DFT results

Compound	Space group	Case	measured	Method	Remark	Result
ordered Zr0.5Ti0.5N	#187	-	-	DFT-PBEsol	-	formation energy -1.8 eV/atom
ordered W0.5Mo0.5S0.75Se1.25	#156	(0001) in-plane biaxial strain of +0.8%	-	HSE06@PBE	-	calculated band gap 1.0 eV
SrFe2HfO6	R32	-	-	DFT-PBE	not the ground state	magnetic moment 0.6 μB/atom
ordered Mg0.5Cd0.5Cl2	-	atomically thin sheet	-	DFT-PBEsol	-	lattice constant a 3.705 Å; lattice constant b 12.89 Å; mean distance to the nearest neighbour 2.536 Å; height between the outermost atoms 2.932 Å; shortest distance from Cl to its first shell of neighbours 2.485 Å; longest distance from Cl to its first shell of neighbours 2.643 Å
Ti4CrAlN2	#187	-	-	DFT-r2SCAN	-	density of states within about 0.2 eV of the Fermi level 0.538 states/eV per atom; spin polarisation near the Fermi level 13.69 %; largest spin moment on one atom 2.901 μB
In3AlP3As	P3m1	-	-	DFT (LDA)	-	electron effective mass 0.05 m_e
CuMnSb	#119	-	-	PET-OMat-S (machine-learned potential)	-	formation energy 0.1 eV/atom
GST124	#166	(0001) in-plane biaxial strain of -0.5%	-	WC	-	energy relative to the unstrained cell 0.290 meV/atom; mean in-plane stress, positive in tension -0.379 GPa
1T-PtS2	P-3m1	-	band gap = 0.95 eV	DFT (LDA)	-	calculated band gap 0.5 eV
In3GaP4	P-43m	-	In0.75Ga0.25P (P63mc): band gap = 1.6 eV (nanostructure, 10 K, photoluminescence assigned to band-to-band emission)	GW (G₀W₀@PBE)	-	calculated band gap 1.4 eV
AlCoNi	#107	-	-	DFT-PBEsol	-	magnetic moment 0.2 μB/atom
Ag3CuCl2Br2	#166	under 3 GPa pressure	-	DFT-PBE	-	lattice constant a 3.848 Å; lattice constant c 38.89 Å; density 6.170 g/cm³; mean distance to the nearest neighbour 2.721 Å; shortest distance from Ag to its first shell of neighbours 2.772 Å; longest distance from Ag to its first shell of neighbours 2.844 Å